Computed values

Crystal, Symmetry, System, Theory, Remark, Calculated band gap [eV], lab value
HfZr2TiO8, Amm2, -, HSEsol, -, 4.36, -
Nb3V3As2, No. 155, +1.6% [11-20] uniaxial strain, DFT-LDA, -, 0.00, -
TiIr3O8, No. 12, at 2.5 GPa, GGA-PBE, -, 0.00, -
ZnGeO2, No. 129, -, HSE06@PBE, -, 2.48, -
ZrCl4, P2/c, +2.4% biaxial strain in the (010) plane, HSE06@PBE, -, 5.19, -
ZnO (zinc monoxide), -, -, GW (G0W0@PBE), -, 2.14, band gap 3.37 eV (wurtzite)
InAl5P2As4, Pmm2, +1.2% biaxial strain in the (010) plane, r2SCAN meta-GGA, -, 1.56, -
MgPb3Zn2Te6, No. 156, -, HSEsol, -, 0.77, -
ZrTiBr3Cl3, P31m, -, PBE+D3(BJ), -, 0.00, -
Mg2Mn3AlS8, No. 166, constrained to the Mg2Mn3AlSe8 lattice, GGA-PBEsol, -, 0.00, -
paraelectric lithium metatantalate, -, -, GGA-PBE, -, 3.21, LiTaO3 (R3c): band gap 4.6 eV
NbO2, I41/amd, -, WC, -, 0.00, NbO2 (I41/a): band gap 0.88 eV
TaWTe4, No. 187, (0001)-plane biaxial strain: -1%, rev-vdW-DF2, -, 0.00, -
NaO, Immm, -, HSE06@PBE, -, 3.84, -
BiMnO3 (bismuth manganese trioxide), No. 12, -, HSE06 hybrid DFT, -, 0.00, "BiMnO3 (monoclinic distorted perovskite, C2/c): band gap 0.9 eV (powder, soft X-ray emission and absorption)"
Cd3GeO4, Cm, -, rev-vdW-DF2, -, 0.00, -
FeBr2, -, "sheet, +4% biaxial strain in its plane", GGA-PBEsol, -, 0.00, -
Al2SeS, No. 187, -, PBE0@PBE, -, 2.65, -
antifluorite Rb2Se, Fm-3m, -, GGA-PBE, -, 1.80, -
Mn2FeNbO6, No. 146, -, GGA-PBEsol, not the ground state, 0.00, -
Ga5BAs6, No. 156, -, HSE06 hybrid DFT, -, 0.67, -
RbNaH2O2, No. 6, "+3% (001) biaxial strain, out-of-plane dimension fixed", PBE0, -, 4.81, -
NbOCl3 (niobium oxide trichloride), No. 136, at 1.5 GPa, HSEsol, -, 3.46, -
rock salt thallium monobromide, No. 225, -1.2% [001] uniaxial strain, GGA-PBE, -, 2.27, "unstrained TlBr (cubic, Pm-3m): band gap 2.64 eV (4.2 K)"